{"compound": "FeSe2", "space_group": "Pa-3, No. 205", "method": "GGA-PBEsol", "a-axis lattice constant [angstrom]": 5.687, "volumetric mass density [g/cm^3]": 7.721, "mean nearest-neighbour distance [angstrom]": 2.356, "separation of the closest pair of atoms [angstrom]": 2.356, "experiment": "a = 5.786 Å (pyrite, single crystal, synthesised at 65 kbar, up to 0.05 Se deficiency per formula unit), density = 7.34 g/cm³ (dzharkenite, pyrite type, from X-ray cell)"}
{"compound": "Li2MgMn3O8", "space_group": "R-3m, No. 166", "method": "GGA-PBE", "a-axis lattice constant [angstrom]": 5.769, "c-axis lattice parameter [angstrom]": 14.68}
{"compound": "ZrSiTe", "space_group": "P4/nmm, No. 129", "method": "GGA-PBEsol", "a-axis lattice constant [angstrom]": 3.717, "c-axis lattice parameter [angstrom]": 8.893, "experiment": "a = 3.69, c = 9.56 Å (PbFCl type, X-ray diffraction)"}
{"compound": "4H hexagonal Ag", "method": "GGA-PBE", "a-axis lattice constant [angstrom]": 2.919, "c-axis lattice parameter [angstrom]": 9.669, "experiment": "a = 2.886, c = 10 Å (diffraction)"}
{"compound": "CaAl2PbSi", "space_group": "P3m1, No. 156", "method": "GGA-PBE", "a-axis lattice constant [angstrom]": 4.341, "c-axis lattice parameter [angstrom]": 7.482, "volumetric mass density [g/cm^3]": 4.478, "mean nearest-neighbour distance [angstrom]": 2.698, "separation of the closest pair of atoms [angstrom]": 2.536}
{"compound": "Mg2GeSiN4", "space_group": "Pc, No. 7", "system": "substitutional oxygen on the nitrogen site (O_N) (site 3 of 4), 1 in 16", "method": "GGA-PBE", "a-axis lattice constant [angstrom]": 5.161, "lattice parameter b [angstrom]": 5.444, "c-axis lattice parameter [angstrom]": 8.286, "average bond length at the dopant site (4 nearest neighbors) [angstrom]": 2.027, "relative change in volume per atom [%]": 1.295}
{"compound": "Mo2S3Te", "space_group": "P3m1, No. 156", "system": "substitutional selenium on the tellurium site (Se_Te), 1 in 4", "method": "r2SCAN+D3(BJ)", "a-axis lattice constant [angstrom]": 3.239, "c-axis lattice parameter [angstrom]": 12.73, "average bond length at the dopant site (3 nearest neighbors) [angstrom]": 2.514, "relative change in volume per atom [%]": -1.058}
{"compound": "A15 Nb3Pb", "space_group": "Pm-3n", "method": "GGA-PBE", "a-axis lattice constant [angstrom]": 5.369, "experiment": "a = 5.27 Å (diffraction)"}
{"compound": "MnFeCo3Ni3", "space_group": "P4mm, No. 99", "system": "substitutional iridium on the cobalt site (Ir_Co) (next to 4 Co, 4 Mn and 4 Ni), 16.7% Ir", "method": "GGA-PBEsol", "a-axis lattice constant [angstrom]": 3.520, "c-axis lattice parameter [angstrom]": 6.999, "average bond length at the dopant site (12 nearest neighbors) [angstrom]": 2.513, "relative change in volume per atom [%]": 2.716}
{"compound": "LuNi2Si2", "space_group": "I4/mmm", "system": "under -1% of biaxial strain in the (001) plane", "method": "GGA-PBEsol", "a-axis lattice constant [angstrom]": 3.831, "c-axis lattice parameter [angstrom]": 9.515}
{"compound": "hexagonal FeSe", "space_group": "P63/mmc", "system": "As substituting for Se, 6.25% As", "method": "GGA-PBE", "a-axis lattice constant [angstrom]": 3.824, "c-axis lattice parameter [angstrom]": 5.010, "average bond length at the dopant site (6 nearest neighbors) [angstrom]": 2.522, "relative change in volume per atom [%]": -0.340}
{"compound": "MnTe2", "space_group": "Pa-3", "method": "GGA-PBEsol", "remark": "not the ground state", "a-axis lattice constant [angstrom]": 6.290}
{"compound": "MgZnO2", "space_group": "Cm, No. 8", "system": "substitutional aluminum on the zinc site (Al_Zn) (site 2 of 2), 25% Al", "method": "GGA-PBE", "a-axis lattice constant [angstrom]": 11.86, "lattice parameter b [angstrom]": 3.304, "c-axis lattice parameter [angstrom]": 5.664, "average bond length at the dopant site (4 nearest neighbors) [angstrom]": 1.822, "relative change in volume per atom [%]": 0.025}
{"compound": "Si6CGe5", "space_group": "P3m1", "method": "GGA-PBE", "a-axis lattice constant [angstrom]": 3.835, "c-axis lattice parameter [angstrom]": 18.82}
{"compound": "WMoCuAl5", "space_group": "P4/mmm, No. 123", "method": "GGA-PBEsol", "a-axis lattice constant [angstrom]": 3.758, "c-axis lattice parameter [angstrom]": 8.188}
{"compound": "B9GeAl2Sb12", "space_group": "P3m1, No. 156", "system": "middle pair", "method": "GGA-PBEsol", "remark": "doubtful: the cells may differ in a second way, such as a distortion that only some of them made, so their differences needn't come from the stated change", "a-axis lattice constant [angstrom]": 7.531, "c-axis lattice parameter [angstrom]": 19.50, "shortest Ge–Ge distance [angstrom]": 5.697}